DFT results

Calculations on 1T-zirconium diselenide (#164) with r²SCAN+D4 yield a volume of 26.1 Å³ per atom. Calculations on Ba2Rh2Si2Bi (I4/mmm) with DFT-r2SCAN yield a volume of 26.1 Å³ per atom. Calculations on Zr3Os2Pt (#164) with DFT-r2SCAN yield a volume of 17.9 Å³ per atom. Measurements on MgMoO4 (C2/m) find a volume of 13.23 Å³/atom (293 K, diffraction). With DFT-r2SCAN, we obtain for magnesium molybdate (MgMoO4) (#63) a volume of 13.1 Å³ per atom. When LiPN2 (I-42d) is measured, the volume is 9.31 Å³/atom (diffraction). Calculations on chalcopyrite-type LiPN2 with r²SCAN+rVV10 yield a volume of 9.2 Å³ per atom. With r²SCAN+rVV10, we obtain for RaCaBi (#139) a volume of 41.0 Å³ per atom. Calculations on K3PtH6 (#164) with DFT-r2SCAN yield a volume of 21.0 Å³ per atom. With r²SCAN+rVV10, we obtain for K2AuSb (#63) a volume of 32.9 Å³ per atom. With DFT-r2SCAN, we obtain for Li3IBr2 (#164) a volume of 22.8 Å³ per atom. Experimentally, K2Si2O5 (Cc) has a volume of 15.15 Å³/atom (150 K, diffraction). With r²SCAN+rVV10, we obtain for potassium disilicate (K2Si2O5) (#15) a volume of 15.9 Å³ per atom. Calculations on TlGa(SO4)2 (#150) with DFT-r2SCAN yield a volume of 14.5 Å³ per atom. Calculations on Pr2MgAu4Hg2 (#166) with DFT-PBEsol yield a volume of 22.1 Å³ per atom. With DFT-PBEsol, we obtain for LiSrP (#62) a volume of 21.0 Å³ per atom. With r²SCAN+rVV10, we obtain for Lu5Zn2N5 (#139) a volume of 13.4 Å³ per atom. When MoB2 (P6/mmm) is measured, the volume is 8.36 Å³/atom (diffraction). With DFT-PBEsol, we obtain for beta-molybdenum diboride (#166) a volume of 9.0 Å³ per atom. With r²SCAN+rVV10, we obtain for LiMoO3(OH)·H2O (#4) a volume of 9.2 Å³ per atom. Calculations on Tl2NiSiS4 (#140) with r²SCAN+rVV10 yield a volume of 22.4 Å³ per atom. Calculations on Rb3TaO4 (#2) with r²SCAN+rVV10 yield a volume of 21.6 Å³ per atom. With DFT-r2SCAN, we obtain for La2BiThO4 (#123) a volume of 20.1 Å³ per atom. Calculations on RbLiSn2P2 (#164) with optB88-vdW yield a volume of 26.9 Å³ per atom. Calculations on SiP2OF2 (P1) with r²SCAN+rVV10 yield a volume of 16.5 Å³ per atom. With r²SCAN+rVV10, we obtain for Pb4SBr6 (Cm) a volume of 30.5 Å³ per atom. With DFT-r2SCAN, we obtain for Ra2PdZrO6 (#225) a volume of 14.2 Å³ per atom. When NaO2 (Pnnm) is measured, the volume is 13.53 Å³/atom (diffraction). Calculations on sodium superoxide (NaO2) (#58) with r²SCAN+rVV10 yield a volume of 12.8 Å³ per atom.